Simulation summary

PBEsol+D3(BJ) gives trigonal BiInNF in P3m1 a mean density of states in a window of roughly ±0.2 eV centred on E_F of 0.176 states/eV per atom and an avg. Fermi velocity v_F of 10.51 10⁵ m/s.
WC predicts that tetragonal lanthanum oxychloride (remark: doubtful) has a hole eff. mass (directional harmonic avg.) of 1.031 m0.
GFN1-xTB (tight binding) predicts that SnSi3 in Cmcm has a Hill-averaged shear modulus G_H of 30.82 GPa, a VRH Young's modulus of 81.93 GPa, a ν_H of 0.329, a Vickers hardness (empirical model) of 4.654 GPa, a speed of sound (longitudinal, polycrystalline) of 5.898 km s⁻¹ and a v_t (polycrystal) of 2.977 km s⁻¹.
r²SCAN predicts that CrOsO5 in C2/c has a net magnetization of 0.00 μ_B/atom.
DFT-LDA gives orthorhombic Si4C3Ge in Amm2 (uniaxial [001] strain of -2%) a mean density of states in a window of roughly ±0.2 eV centred on E_F of 0.096 states/eV per atom.
rev-vdW-DF2 gives TiPtS2Se2 in P-3m1 (+1% biaxial strain in the (0001) plane) a strain component in the direction normal to (0001) of -1.045 %.
MACE-MPA-0 (machine-learned potential) predicts that SnGe2SiO8 in Pm (-4.5% uniaxial strain along [010], other dimensions held) has a ΔE vs. the undeformed cell of 30.67 meV atom⁻¹ and a uniaxial stress (+ tensile, − compressive) of -23.05 GPa.
GGA-PBEsol gives fluorite-type CuAl2 an average volume per atom of 15.6 Å³/atom. Experimentally, CuAl2 (I4/mcm) has a volume of 14.96 Å³/atom (diffraction).
GGA-PBE predicts that cubic VNaKF6 in F-43m has an average volume per atom of 16.4 Å³/atom.
GGA-PBEsol gives orthorhombic MoW in Amm2 (uniaxial [010] strain of -1.5%) a mean density of states in a window of roughly ±0.2 eV centred on E_F of 0.551 states/eV per atom, a ΔE vs. the undeformed cell of 4.764 meV atom⁻¹ and a uniaxial stress (+ tensile, − compressive) of -6.324 GPa.
HSE06@PBE predicts that Y3AlO6 in R3 has a calculated energy band gap of 6.42 eV.
WC predicts that NiCu in Pm-3m (remark: doubtful: it includes the strain energy of another functional's geometry) has a relative total energy (P4/mmm phase taken as zero) of 39.38 meV atom⁻¹.
SevenNet-l3i5 (machine-learned potential) predicts that tetragonal Al5Cu2NiCo2 in P4mm (biaxial ε_∥ = +0.75%, (001) plane) has a ΔE vs. the undeformed cell of 0.392 meV atom⁻¹ and a mean biaxial stress (tension positive) of 0.657 GPa.
GGA-PBE gives BaCa2PbO in P4/mmm a lowest q = 0 optical phonon frequency ν_opt (minus sign if imaginary) of 44.50 cm⁻¹.
GGA-PBEsol gives WMoO6 in P4mm a lowest q = 0 optical phonon frequency ν_opt (minus sign if imaginary) of -129.1 cm⁻¹.
GGA-PBE predicts that tetragonal TiPbLa2O6 in I4/m has a calculated lowest direct bandgap of 1.679 eV.